compound	space group	case	method	remark	result	measured
BaZn(CN₂)₂ (001)	Pbca	outermost layer N, subsurface C, from the bulk band edges	hybrid DFT (HSE06)	-	electron affinity 1.76 eV	-
Ti₂AlN (0001)	R3m	outermost layer Ti, subsurface N	DFT (r2SCAN)	-	work function 4.81 eV	-
Mg₂HgCdS₄	I-42m	neutral mercury-site vacancy, Hg-rich regime	DFT (r2SCAN)	-	change of net moment 0.0 μB	-
Y4C7	P21/c	C vacancy, site 4e at 0.21 0.12 0.95	hybrid DFT (HSE06)	-	transition level above valence band (+3/+2) 0.28 eV; transition level below conduction band (+3/+2) 0.90 eV	-
PbUO₄	Pbcm	uranium-on-lead antisite	r2SCAN with HSE06 band edges	further charges may be stable	transition level above valence band (+4/+3) 0.78 eV; transition level below conduction band (+4/+3) 2.35 eV; transition level above valence band (+3/+2) 1.55 eV; transition level below conduction band (+3/+2) 1.59 eV; transition level above valence band (+2/+1) 1.77 eV; transition level below conduction band (+2/+1) 1.37 eV	-
paratellurite (TeO₂)	-	-	DFT (r2SCAN)	-	volume 15.1 Å³ per atom	volume 14.70 Å³/atom (diffraction)
Ba₃Si₄ (001)	P4₂/mnm	outermost layer a half-occupied layer of Ba, subsurface Ba, from the bulk band edges	hybrid DFT (HSE06)	-	electron affinity 2.38 eV	-
β-V₃S (001)	-	outermost layer 2 V, subsurface VS	DFT (r2SCAN)	-	work function 3.91 eV	-
MgGeO₃	Pbca	germanium-on-magnesium antisite, 8c site at fractional coordinates (0.15, 0.12, 0.16), growth optimized for forming this defect	r2SCAN with HSE06 band edges	further charges may be stable	formation energy with Fermi level at valence band top (charge +2) -5.07 eV; formation energy with Fermi level at valence band top (charge +1) -1.34 eV; formation energy with Fermi level at valence band top (charge 0) 2.09 eV	-
CdZnSn₂As₄ (101)	I-4	outermost layer a half-occupied layer of As, subsurface Zn, As and Sn, from the bulk band edges	hybrid DFT (HSE06)	-	electron affinity 4.38 eV	-
TbCu₄Ag (110)	F-43m	outermost layer a half-occupied layer of Cu, subsurface TbCu₂Ag	DFT (r2SCAN)	-	tensile surface stress averaged over directions 1.0 N/m	-
NdAuSn (0001)	P6₃mc	outermost layer Au, subsurface Sn	DFT (r2SCAN)	-	work function 4.88 eV	-
Ba3Hf2O7	I4/mmm	(112) surface, ending in Ba (out of BaO) over O (out of BaO) and 2 O, from the bulk band edges	hybrid DFT (HSE06)	-	electron affinity -0.28 eV	-
wurtzite GaN	-	substitutional indium on the gallium site paired with a fluorine interstitial	hybrid DFT (HSE06)	In_Ga–F_i(+1) is lower with its parts further apart; In_Ga–F_i can rearrange into a lower defect; the host may rearrange around In_Ga–F_i(+1); shallow levels aren't counted	highest stable charge 1 e	-
RbMnF4·H2O	C2/c	(101) surface, ending in H (out of FH) over Rb, F (out of FH) and O	r2SCAN+U	-	filled surface states above valence top 0.12 eV; tensile surface stress averaged over directions -0.2 N/m	-
Ba₃(PO₄)₂	R-3m	substitutional sodium on the barium site, crystallographic site 6c, frac. coords. [0, 0, 0.21]	r2SCAN with HSE06 band edges	-	emission width at 300 K (electron capture at charge 0) 0.80 eV	-